Computed values

antifluorite Li₂Te was studied in HSE06, where its volume per atom equals 23 Å^3/atom. In experiments on it, the volume is 22.93 Å³/atom (diffraction).
Within r²SCAN, LuScTe2 (space group P-3m1) is found to have a volume per atom of 27 Å^3/atom.
Within r²SCAN, Be2VBO6 (space group C2) is found to have a volume per atom of 9 Å^3/atom.
Sr₃LaNi₄H₁₂ (space group Im-3m, cubic) was studied in r²SCAN, where its volume per atom equals 10 Å^3/atom.
Ca₄DyO₅ (space group R-3m, rhombohedral) was studied in r²SCAN, where its volume per atom equals 14 Å^3/atom.
CsAg₃Hg₂SnAs₄Se₁₂ (space group C2, monoclinic) was studied in r2SCAN+rVV10, where its volume per atom equals 28 Å^3/atom.
CaGa₂O₄ (space group Pnma, orthorhombic) was studied in r²SCAN, where its volume per atom equals 12 Å^3/atom. Experiment gives CaGa2O4 (P21/c) a volume of 13.29 Å³/atom (diffraction).
K₂Cd₃Te₄ (space group Ibam, orthorhombic) was studied in r²SCAN, where its volume per atom equals 36 Å^3/atom.
Within r²SCAN, skutterudite RhSb₃ is found to have a volume per atom of 25 Å^3/atom. In experiments on RhSb3 (Im-3), the volume is 24.59 Å³/atom (diffraction).
BaSnO₂S (space group P4/mmm, tetragonal) was studied in r2SCAN+rVV10, where its volume per atom equals 18 Å^3/atom.
Within r²SCAN, NaCdSb (space group Pnma) is found to have a volume per atom of 27 Å^3/atom.
NaCa₂ScO₄ (space group I4/mmm, tetragonal) was studied in r²SCAN, where its volume per atom equals 13 Å^3/atom.
KZnCrO₄F (space group P-1, triclinic) was studied in r²SCAN, where its volume per atom equals 13 Å^3/atom.
Within r2SCAN+rVV10, NaAsS₂ (space group Cc, monoclinic) is found to have a volume per atom of 23 Å^3/atom. In the lab, NaAsS2 (P21/c) shows a volume of 23.00 Å³/atom (diffraction).
Within r²SCAN, CsTaW₂N₆ (space group I4₁/a, tetragonal) is found to have a volume per atom of 22 Å^3/atom.
K₂CN₂ (space group C2/m, monoclinic) was studied in r²SCAN, where its volume per atom equals 18 Å^3/atom.
MnFeO₃ (space group P2₁, monoclinic) was studied in r2SCAN+U, where its volume per atom equals 11 Å^3/atom.
Within r2SCANh, Sn₃GeS₄ (space group R3, rhombohedral) is found to have a volume per atom of 25 Å^3/atom.
Within r2SCAN+U, Co2VO4 (space group P41) is found to have a volume per atom of 11 Å^3/atom.
Mg19BeSe20 (space group P3m1) was studied in r2SCAN+rVV10, where its volume per atom equals 20 Å^3/atom.
Within r²SCAN, Y3TaO7 (space group C2221) is found to have a volume per atom of 13 Å^3/atom. As measured, it has a volume of 13.17 Å³/atom (diffraction).
Cu₂HfO₃ (space group P6₃/mcm, hexagonal) was studied in r2SCAN+U, where its volume per atom equals 13 Å^3/atom.
MnZn3 (space group Pnma) was studied in r²SCAN, where its volume per atom equals 14 Å^3/atom. Experiment gives MnZn3 (Pm-3m) a volume of 14.38 Å³/atom (diffraction).
LaTa₇O₁₉ (space group Pm, monoclinic) was studied in HSE06, where its volume per atom equals 13 Å^3/atom.
Within r²SCAN, BaHgBi (space group P3m1, trigonal) is found to have a volume per atom of 36 Å^3/atom.
Within r²SCAN, Dy₃NiAl₃Ge₂ (space group P-62m, hexagonal) is found to have a volume per atom of 19 Å^3/atom.
Within r²SCAN, KTlRe₂O₈ (space group P2₁, monoclinic) is found to have a volume per atom of 19 Å^3/atom.
Ca₆PbN₂Se (space group Fm-3m, cubic) was studied in HSE06, where its volume per atom equals 23 Å^3/atom.
KSrIrWO₆ (space group F-43m, cubic) was studied in r2SCAN+U, where its volume per atom equals 12 Å^3/atom.
Within PBEsol, Li₅SnGe (space group R3m, rhombohedral) is found to have a volume per atom of 16 Å^3/atom.
SrSnBi₂ (space group I-42d, tetragonal) was studied in r2SCAN+rVV10, where its volume per atom equals 38 Å^3/atom.
Within r2SCAN+rVV10, IrPd₂PtCu₄As (space group Amm2, orthorhombic) is found to have a volume per atom of 14 Å^3/atom.